First-principles data

Crystal, Symmetry, Case, Functional, Remark, Result, measured
CuScSSe(110) surface, C2/m, t_film = 10.7 Å, DFT-LDA, doubtful: it includes the strain energy of another functional's geometry, surface formation energy 0.8 J/m2, -
Au2C3SeS2, P-1, -, HSE06 hybrid DFT, doubtful: it includes the strain energy of another functional's geometry, formation energy referenced to the P-1 phases of Au2C3S3 and Au2C3Se3 1.071 meV per atom, -
zinc oxide(110) surface, I4cm, t_film = 4.5 Å, r2SCAN+rVV10, -, ionization potential (IP) 5.8 eV, ZnO (P63mc): ionisation energy = 7.4 eV
Co7Rh6Ir, P3m1, "copper on the cobalt site (Cu_Co) (site 7 of 7), 14.3% Cu doping", r2SCAN meta-GGA, -, DOS within ~0.4 eV of EF 0.995 states/eV per atom; degree of spin polarisation around EF -17.35 %; net spin magnetic moment per cell 15.26 μ_B; max. atomic spin moment ms 2.091 μ_B, -
Au2Ti2C, R-3m, -, DFT-LDA, -, DOS within ~0.2 eV of EF 0.464 states/eV per atom, -
In5N2PAs2, R3m, -, r2SCAN+SOC, doubtful: it includes the strain energy of another functional's geometry, formation enthalpy -0.1 eV/atom, -
Sc4Y, C2/m, "neutral yttrium antisite on the scandium site (Y_Sc), supercell size: 30 atoms", r2SCAN+D3(BJ), -, DOS within ~0.4 eV of EF 1.700 states/eV per atom, -
AuRhNb, I4mm, "neutral rhodium antisite on the gold site (Rh_Au), supercell size: 27 atoms", OFR2, -, DOS within ~0.4 eV of EF 0.585 states/eV per atom, -
AlGa3Cu4Sc2, P-4m2, -, r2SCAN+rVV10, -, DOS within ~0.4 eV of EF 0.479 states/eV per atom, -
SnPtTe, Pca2_1, "neutral platinum antisite on the tellurium site (Pt_Te), supercell size: 24 atoms", r2SCAN+SOC, "doubtful: the average over energy may be far from the value at the Fermi level itself, and can even change the other way", DOS within ~0.4 eV of EF 0.165 states/eV per atom, -
La2MgCa, P4/mmm, "strontium on the calcium site (Sr_Ca), 1 in every 8 substituted", DFT (PBEsol), -, ΔE_sub 0.2 eV, -
AlInB2P4, Pmm2, "neutral indium antisite on the aluminum site (In_Al), 32-atom host supercell, chemical potentials taken from the elemental phases", r2SCAN meta-GGA, -, formation enthalpy 1.3 eV, -
LiH3N3C3O3Cl, R3m, "neutral H vacancy, 28-atom cell", PBE0, doubtful, calculated largest Eg near the Fermi energy 3.336 eV, -
lanthanum oxybromide, -, "(101) thin film, thickness ≈ 14 Å, Sb substituted for the outermost La", HSE06 hybrid DFT, -, calculated direct band gap 3.905 eV, -
scheelite-type calcium molybdate, I4_1/a, "tungsten on the molybdenum site (W_Mo), 1 in every 8 substituted", r2SCAN meta-GGA, -, calculated largest Eg near the Fermi energy 3.837 eV; calculated energy separation between the highest filled and lowest empty states 3.837 eV, "undoped CaMoO4 (I41/a): band gap = 4.76 eV (single crystal, optical absorption edge)"
SnAg2Se3, -, "(010) thin film, thickness ≈ 13 Å, indexed as {110} in the underlying cubic cell, Te substituted for the outermost Se", BEEF-vdW, -, DOS within ~0.2 eV of EF 0.185 states/eV per atom, -
GaInSSe(100) surface, Pmn2_1, t_film = 7.8 Å, HSE06 hybrid DFT, -, ionization potential (IP) 6.0 eV, -
Y5Ge3, P6_3/mcm, "gold on the germanium site (Au_Ge), 1 in every 12 substituted", PET-OMat-S (machine-learned potential), -, ΔE_sub 0.6 eV, -
Ta3NbSe3S3, Pm, -, r2SCAN meta-GGA, -, transverse sound velocity vt of the polycrystalline aggregate 2.416 km s⁻¹; Debye characteristic temperature from elastic data 297.4 K, -
UNI, P4/nmm, -, BEEF-vdW, -, formation enthalpy -1.5 eV/atom, -
AgAu3Sc2, -, "(110) thin film, thickness ≈ 12 Å, Zn substituted for the outermost Ag", HSE06 hybrid DFT, -, calculated VBM–CBM gap 0.0 eV, -
high-pressure clinoenstatite (magnesium metasilicate), -, "silver on the silicon site (Ag_Si), 1 in every 8 substituted", DD-RSH-CAM, doubtful, calculated largest Eg near the Fermi energy 4.452 eV, "undoped MgSiO3 (enstatite, Pbca): band gap = 8.8 eV (300 K, normal-incidence specular reflectance)"
InAgAu2(100) surface, I-4m2, t_film = 6.1 Å, r2SCAN+SOC, -, DOS within ~0.2 eV of EF 0.371 states/eV per atom, -
Y2NiP, Amm2, "(010) surface, 11.6 Å film", MGGAC, -, electron work function 3.7 eV, -
ZnRu3Mn3P4, P-6m2, "arsenic on the phosphorus site (As_P) (9-fold site), 1 in every 12 substituted", r2SCAN+rVV10, -, ΔE_sub 1.0 eV, -
In5Rh2(100) surface, C2/m, t_film = 13.2 Å, DFT-LDA, doubtful: it includes the strain energy of another functional's geometry, surface formation energy 1.3 J/m2, -
In3Sc4YN8, Cm, "carbon on the nitrogen site (C_N) (site 7 of 8), 1 in every 16 substituted", r2SCAN meta-GGA, -, length of lattice vector a 10.33 Å; lattice parameter b 4.635 Å; c 9.216 Å; ⟨d⟩ from the doped site to its 6 NNs 2.310 Å; volume change per atom 0.752 %, -
V2MnBaK2O8, P-3m1, "neutral barium antisite on the potassium site (Ba_K), supercell size: 28 atoms", r2SCAN meta-GGA, -, greatest distance moved by any host atom 0.517 Å, -
Ca6SO2Cl6, P-31m, -, HISS, -, hole effective mass (harmonic mean over directions) 1.772 m_e, -
Ga4Rh, P-42_1c, -, MS-B86bl, doubtful: it includes the strain energy of another functional's geometry, formation enthalpy -0.3 eV/atom, -
CuSrLiF6, P312, "chlorine on the fluorine site (Cl_F), 1 in every 18 substituted", HSE06 hybrid DFT, -, length of lattice vector a 5.197 Å; c 5.264 Å; ⟨d⟩ from the doped site to its 2 NNs 2.373 Å; volume change per atom 3.256 %, -
LiAlO2, I41/amd, "(110) surface, 5.5 Å film", DFT (PBEsol), -, conduction band minimum below the vacuum level 2.2 eV, -